Calculated properties

orthorhombic GaIn2AsSb2 [Pmn21, No. 31], substitutional tin on the arsenic site, sublattice concentration 1/4 by PBEsol -> substitution energy 0.97 eV
monoclinic ordered PbS0.5Se0.5(110) slab [P2/m, No. 10], 3.7 Å slab by PBEsol -> mean nearest-neighbour (NN) spacing 2.673 Å, slab thickness between the outermost nuclei 3.135 Å, shortest nearest-neighbor distance 2.547 Å
FeCu4Al5 [P4/mmm], Co substituting for Fe, 1 in 4 by r2SCAN -> substitution energy -0.57 eV
orthorhombic ordered AlP0.25As0.75 [Pmm2, No. 25], neutral arsenic-on-aluminum antisite defect (next to 2 As and 2 P), 32-atom cell, μi = μi(pure element) by LDA (remark: doubtful: it includes the strain energy of another functional's geometry) -> defect formation enthalpy ΔHf 2.42 eV
hexagonal H4NF [P63mc, No. 186], substitutional carbon on the nitrogen site, sublattice concentration 1/6 by LDA -> length of lattice vector a 4.491 Å, c-axis lattice parameter 6.937 Å, ⟨dNN⟩ (dopant site, 4-fold coordination) 1.208 Å, atomic volume change ΔΩ/Ω0 5.476 %
indium antimonide (InSb), film with its surfaces parallel to the (110) planes, ~12 Å thick, outermost Sb replaced by As by PBEsol -> conduction band minimum below the vacuum level 4.20 eV
tetradymite Bi2Te2S, isolated sheet, 1 layer thick by HSE06 -> theoretical minimum direct band gap 1.752 eV [experiment: bulk Bi2Te2S (R-3m): band gap 0.22 eV (polycrystal, from the Seebeck coefficient against temperature)]
orthorhombic boron nitride (BN) [Fmm2, No. 42], isolated sheet, 3-layer stack by LDA -> energy of cleavage 0.15 J/m²
orthorhombic ordered Sc0.6In0.4N(010) slab [Immm, No. 71], 4.6 Å slab by PBEsol -> mean nearest-neighbour (NN) spacing 2.199 Å, slab thickness between the outermost nuclei 2.377 Å, shortest nearest-neighbor distance 2.141 Å
trigonal AlGa2P2As [P3m1, No. 156] by MACE-MPA-0 (machine-learned potential) -> formation enthalpy -0.46 eV/atom
RuGeO4 [Cmmm], (010) surface, 9.5 Å film by r2SCAN (remark: doubtful: it includes the strain energy of another functional's geometry) -> surface formation energy 1.58 J/m²
MnFe2 [Cmmm] by PET-OMat-S (machine-learned potential) -> formation enthalpy 0.05 eV/atom